Task: estimate the PBE result for Sn on the In site (SnIn) in monoclinic In₂Al₂S₅O (C2) (12.5% Sn-doped) (remark: doubtful: the moment doesn't fit the electron count, so bands are partly filled on this k-mesh).
Answer: computed widest gap near the Fermi level 0.278 eV and computed gap between filled and empty levels 0.000 eV

Q: What does PBE give for monoclinic Mg₄Zn₂CdO₇ (C2/m)?
A: The mean electron mass is 0.25 electron masses.

Q: What does PBEsol give for a neutral Li-on-Na antisite (LiNa) (site 2 of 2) in rhombohedral Na₄LiF₅ (R-3m) (vs. pure elements, 30 atoms/cell)?
A: The defect formation energy is -0.35 eV.

Task: estimate the PBEsol result for N substituting for O (site 1 of 2) in BaZrO3 (I4/mcm) (1 in 18).
Answer: net spin moment of the cell 1.001 μB and largest spin moment on one atom 0.491 μB

Task: estimate the PBEsol result for the (110) surface of rock-salt TiN (slab thickness = 10.5 Å) (remark: doubtful: it includes the strain energy of another functional's geometry).
Answer: surface energy 2.97 J/m²

Task: estimate the PBE result for the (001) surface of orthorhombic AuCu₂Sn (Cmcm) (slab thickness = 8.8 Å).
Answer: density of states within about 0.2 eV of the Fermi level 0.313 states/eV per atom

Q: What does PBE+D3 give for C substituting for P in Ga4PAs2Sb (P3m1) (1 in 4) (remark: doubtful: it includes the strain energy of another functional's geometry)?
A: The substitution energy is 2.74 eV.

Q: What does PBE+D3 give for the (101) surface of Bi2O2Se (I4/mmm) (11.1 Å film)?
A: The ionization potential is 4.57 eV.
Measurements on Bi2O2Se (I4/mmm) find an ionisation energy of 5.1 eV (n-type, valence band level).

Task: estimate the r2SCAN+rVV10 result for the (010) surface of orthorhombic WMo₂ (Cmmm) (slab thickness = 13.2 Å).
Answer: density of states within about 0.2 eV of the Fermi level 0.609 states/eV per atom

Q: What does PET-OMAD-S (machine-learned potential) give for the (110) surface of C11b Ti₂Pd (slab thickness = 4.4 Å)?
A: The surface energy is 1.83 J/m².

Task: estimate the MACE-MPA-0 (machine-learned potential) result for the (11-20) surface of rhombohedral GaAlO₃ (R3c) (slab thickness = 7.4 Å).
Answer: surface energy 1.54 J/m²

Q: What does PBEsol give for a neutral vacancy on the N sublattice (VN) (site 2 of 6) in orthorhombic Sc₂InAl₃N₆ (Amm2) (24-atom supercell)?
A: The computed widest gap near the Fermi level is 0.751 eV and the computed gap between filled and empty levels is 0.000 eV.

Task: estimate the HSEsol result for the (11-20) surface of rhombohedral Pb₅SeTe₄ (R-3m) (slab thickness = 4.5 Å).
Answer: computed band gap 1.61 eV

Q: What does HSE06@PBE give for a two-dimensional crystal of orthorhombic Sb₂Se₃ (Pnma) (2 monolayers)?
A: The ionization potential is 5.23 eV.
As measured, Sb2Se3 (orthorhombic, Pbnm setting, Pnma) has an ionisation energy of 5.13 eV ((100) face, XPS valence band edge and secondary electron cut-off).

Task: estimate the PBEsol result for HfZrWMo3 (R3m).
Answer: lattice constant a 5.305 Å and lattice constant c 13.10 Å

Task: estimate the PBEsol+D3(BJ) result for the (11-20) surface of rhombohedral BiSb (R3m) (slab thickness = 9.0 Å).
Answer: electron affinity 4.13 eV

Q: What does r2SCAN+rVV10 give for Ga2SeS (P63mc)?
A: The computed smallest direct gap is 1.761 eV.

Task: estimate the r²SCAN result for Ce on the Mg site (CeMg) in β-MgPd₃ (11.1% Ce-doped).
Answer: density of states within about 0.4 eV of the Fermi level 0.756 states/eV per atom

Task: estimate the PBE result for the (010) surface of orthorhombic W₂Mo (Fmmm) (slab thickness = 6.8 Å).
Answer: surface energy 3.17 J/m²

Q: What does PBE+D3(BJ) give for a sheet of BiSbSe2Te (R3m) (1 layer)?
A: The electron affinity is 4.67 eV.

Q: What does SevenNet-l3i5 (machine-learned potential) give for a neutral Si-on-Al antisite in LiAlSi (P4/nmm) (24-atom cell, from the pure elements)?
A: The defect formation energy is 0.74 eV.

Task: estimate the r²SCAN result for rhombohedral InAlO₃ (R3c).
Answer: mean electron mass 0.32 electron masses

Task: estimate the PBEsol result for the (10-10) surface of hexagonal WN (P6₃/mmc) (slab thickness = 9.8 Å).
Answer: mean distance to the nearest neighbour 2.136 Å, distance between the film's outermost nuclei 8.566 Å and shortest distance between two atoms 2.100 Å

Task: estimate the PBEsol result for a two-dimensional crystal of In₅AlTe₆.
Answer: mean electron mass 0.37 electron masses

Task: estimate the PBEsol result for Mn on the Ti site (MnTi) in C54-TiSi₂ (substituted fraction x = 1/12).
Answer: density of states within about 0.4 eV of the Fermi level 0.364 states/eV per atom

Q: What does r2SCAN+rVV10 give for a (11-20) film of GeTe (about 8 Å thick, with Cd for the outermost Ge)?
A: The computed band gap is 0.71 eV.

Task: estimate the LDA result for the (100) surface of orthorhombic ZrTiSi₂ (Pmn2₁) (slab thickness = 3.7 Å) (remark: doubtful: it includes the strain energy of another functional's geometry).
Answer: surface energy 2.31 J/m²

Task: estimate the r²SCAN result for orthorhombic ZnScAlO₄ (Imma).
Answer: computed band gap 4.04 eV

Task: estimate the WC result for a (001) slab of MgO (thickness ≈ 10 Å, Cu substituted for the outermost Mg).
Answer: work function 5.53 eV

Task: estimate the PBE+D3 result for a two-dimensional crystal of monoclinic MgCaCl₄ (P2/m) (2 monolayers).
Answer: electron affinity 2.93 eV

Task: estimate the GFN1-xTB (tight binding) result for monoclinic Al₅InAs₅P (Cm).
Answer: shear modulus (Hill average) 25.26 GPa, Young's modulus (Hill average) 67.19 GPa, highest zone-centre vibration of the computed cell 430.1 cm⁻¹ and energy of mixing from Al5InP6 and Al5InAs6 in the Cm structure -15.46 meV/atom

Q: What does PBEsol give for cubic K₂TlIn (F-43m)?
A: The volume is 31.7 Å³ per atom.